1. ordered Mg0.75Zn0.25Se (No. 8): HSE06 volume per atom 26 Å³ per atom
2. scheelite-type barium tungstate (No. 88): PET-MAD-S 1.6 (machine-learned potential) volume per atom 17 Å³ per atom
3. SrAu5 (P6/mmm): PET-OMat-S (machine-learned potential) volume per atom 22 Å³ per atom [measured: volume 21.10 Å³/atom (diffraction)]
4. CaMg2Ag2 (No. 139): PET-OMat-S (machine-learned potential) volume per atom 24 Å³ per atom
5. chalcopyrite zinc germanium nitride: PET-OMat-S (machine-learned potential) volume per atom 12 Å³ per atom [measured: ZnGeN2 (Pna21): volume 11.40 Å³/atom (diffraction)]
6. Sc2YAlN4 (P4mm): HISS volume per atom 12 Å³ per atom
7. ordered Mg0.5Zn0.5Te (No. 31): r²SCAN volume per atom 31 Å³ per atom
8. Pd7Cd (No. 225), -1.2% uniaxial deformation along [110]: PBEsol volume per atom 15 Å³ per atom
9. In2Al5P3As4 (No. 160), -1.5% uniaxial deformation along [0001]: r2SCAN+D4 volume per atom 23 Å³ per atom
10. NbRhCu4 (No. 216): HSE12 volume per atom 13 Å³ per atom
11. Sn2SiGe3 (No. 44): HSE06 volume per atom 26 Å³ per atom
12. In3AlAs3Sb (Pmm2): r²SCAN volume per atom 28 Å³ per atom
13. Sr2Ru4Si3Ge (Amm2): PET-OMat-S (machine-learned potential) volume per atom 19 Å³ per atom
14. SnGe4 (Imma), -1.2% biaxial strain in the (100) plane: PET-OMat-S (machine-learned potential) volume per atom 26 Å³ per atom
15. LaZrPd2Ge2 (P-3m1): r²SCAN volume per atom 20 Å³ per atom
16. Ca2AgInS4 (No. 8): PET-OMAD-S (machine-learned potential) volume per atom 26 Å³ per atom